DFT results

formula & space group & case & functional & volume [Å³/atom] & expt. \\
\hline
Hf4TiMo & Amm2 & at 2 GPa & PBEsol & 19.3 & - \\
C7H7BrN2S & P-1 & at 2 GPa & HSE06+D3 & 10.6 & C7H7BrN2S (P-1) at ambient pressure: volume 11.90 Å³/atom (100 K, diffraction) \\